DFT results

Within PBE, HfOHCl (No. 25) is found to have a formation energy of -1.10 eV per atom.
Within r2SCAN, a free-standing 2D crystal of Mg2CaBr6 (remark: doubtful: it includes the strain energy of another functional's geometry) is found to have a formation energy of -2.01 eV per atom.
CuNd2O4 (No. 139) was studied in PBEsol, where its formation energy equals -2.71 eV per atom.
Within LDA, In4Te2SeS (No. 156) (P3m1 chemical order, 12% hetero-pairs) (remark: doubtful: it includes the strain energy of another functional's geometry) is found to have a formation energy of -0.40 eV per atom.
Measurements on CuSe (P63/mmc) find a formation enthalpy of -39.5 kJ/mol (298 K). Within PBE+D3(BJ), CuSe (No. 225) is found to have a formation energy of -0.07 eV per atom.
Within PBE, NbW3O8 (No. 10) is found to have a formation energy of -2.00 eV per atom.
Within PBEsol, SrFeOTe (Cmcm) is found to have a formation energy of -1.13 eV per atom.
Ge8SiC (Imm2) was studied in PET-OMat-S (machine-learned potential), where its formation energy equals 0.25 eV per atom.
FeNi3 (No. 225) was studied in PBE, where its formation energy equals 0.02 eV per atom.
SnSiC2 (No. 115) was studied in LDA, where its formation energy equals 0.34 eV per atom.
LiNiAsO4 (Pnma) was studied in PBE+U, where its formation energy equals -1.83 eV per atom.
TaAs (P-62m) was studied in MACE-MPA-0 (machine-learned potential), where its formation energy equals 0.13 eV per atom.
GeSiO4 (No. 15) was studied in MACE-MPA-0+D3(BJ) (machine-learned potential), where its formation energy equals -2.35 eV per atom.
RhLaSi3 (No. 107) was studied in PW91, where its formation energy equals -0.82 eV per atom.
Ag6GeWS8 (No. 6) was studied in r²SCAN+rVV10 (remark: doubtful: it includes the strain energy of another functional's geometry), where its formation energy equals -0.35 eV per atom.
PtP2 (No. 15) was studied in PBE, where its formation energy equals -0.61 eV per atom.
Within AM05, NbLi2Se2 (No. 42) (remark: doubtful: it includes the strain energy of another functional's geometry) is found to have a formation energy of -0.62 eV per atom.
AlInSb2 (No. 216) was studied in r²SCAN+D3(BJ) (remark: doubtful: it includes the strain energy of another functional's geometry), where its formation energy equals -0.20 eV per atom.
Within PBEsol, Ge2ZrTiO6 (No. 123) (remark: doubtful: it includes the strain energy of another functional's geometry) is found to have a formation energy of -2.06 eV per atom.
Within PBE+D3(BJ), AuGaTe2 (P4/nmm) is found to have a formation energy of -0.17 eV per atom.
In experiments on MgTi2O5 (Cmcm), the formation enthalpy is -2509 kJ/mol, or -3.251 eV/atom (298 K, NIST-JANAF thermochemical tables). MgTi2O5 (Cmc21) was studied in SevenNet-l3i5 (machine-learned potential), where its formation energy equals -2.98 eV per atom.
GaNaSeTe (No. 186) was studied in PBE+D3(BJ), where its formation energy equals -0.16 eV per atom.
Mg2Sn3O5 (R3m) was studied in SevenNet-0+D3(BJ) (machine-learned potential), where its formation energy equals -1.64 eV per atom.
HfWV2Si4 (Pm) was studied in LAK (remark: doubtful: it includes the strain energy of another functional's geometry), where its formation energy equals -0.31 eV per atom.
Within PET-MAD-S 1.6 (machine-learned potential), Pt2PdSe3 (No. 36) is found to have a formation energy of -0.19 eV per atom.
AlAgRhRu (No. 216) was studied in SevenNet-0 (machine-learned potential), where its formation energy equals -0.07 eV per atom.
Within PBE, Al7P6As (No. 8) (remark: doubtful: it includes the strain energy of another functional's geometry) is found to have a formation energy of -0.61 eV per atom.
MoWV2Te8 (No. 25) was studied in TPSS (remark: doubtful: it includes the strain energy of another functional's geometry), where its formation energy equals -0.21 eV per atom.
Hf3Zn (Pmm2) was studied in revTPSS (remark: doubtful: it includes the strain energy of another functional's geometry), where its formation energy equals 0.03 eV per atom.
Within SevenNet-l3i5 (machine-learned potential), SnPbS2 (No. 166) is found to have a formation energy of -0.47 eV per atom.
Within r2SCAN, Ga5InAs6 (No. 146) (remark: doubtful: it includes the strain energy of another functional's geometry) is found to have a formation energy of -0.43 eV per atom.
PbSi3Ge4 (No. 156) was studied in PBEsol, where its formation energy equals 0.17 eV per atom.